| compound | method | bulk modulus K [GPa] | lab value |
|---|---|---|---|
| antifluorite disodium oxide | DFT (r2SCAN) | 53 | bulk modulus 55.6 GPa (synchrotron powder X-ray diffraction in a diamond anvil cell) |